Computed values

1. Al₅FeHf (space group P4/mmm), -1.2% biaxial strain parallel to (110): hybrid DFT (HSE06) theoretical band gap 0.00 eV
2. Mo4RhPt2Ni (space group Amm2): DFT (r2SCAN) volume 14.6 Å³ per atom
3. layered lithium chromite, uniaxially strained by +0.8% along [0001]: DFT (r2SCAN) (remark: not the ground state) volume 8.8 Å³ per atom; vs lab value: unstrained LiCrO2 (R-3m): volume = 8.76 Å³/atom (diffraction)
4. MgPbSSe (space group P-6m2): GW (G0W0@PBE) theoretical smallest direct gap 1.401 eV
5. MoW2S8 (space group P-3m1): rev-vdW-DF2 formation energy -0.28 eV per atom
6. ordered SnS₀.₅Te₀.₅ (space group P4/mmm): DFT-PBEsol formation energy -0.28 eV per atom
7. AsIn₆P₄Sb (space group P3m1), -2% biaxial strain parallel to (0001): r2SCANh theoretical band gap 0.21 eV
8. GeSbSe (space group C2/m): r2SCAN+D3(BJ) formation energy -0.09 eV per atom
9. NbS (space group P-6m2), +2.25% biaxial strain in the (0001) plane, other dimensions held: SG4 density of states within about 0.2 eV of the Fermi level 0.636 states/eV per atom, mean Fermi velocity 5.564 10⁵ m/s, energy relative to the unstrained cell 18.64 meV/atom, mean in-plane stress, positive in tension 8.716 GPa
10. CsN₂Sb (space group Fd-3m): mBJ (remark: doubtful) hole mass (harmonic mean over directions) 1.660 m_e
11. CoOsZr₂ (space group R-3m), -3% biaxial strain parallel to (110): DFT (r2SCAN) (remark: not the ground state) density of states within about 0.4 eV of the Fermi level 0.511 states/eV per atom, largest spin moment on one atom 1.540 μB, energy relative to the unstrained cell 30.20 meV/atom, mean in-plane stress, positive in tension -9.816 GPa
12. AlCuHg₂Te₄ (space group Pmn2₁), uniaxially strained by -3% along [100]: DFT (LDA) volume 29.3 Å³ per atom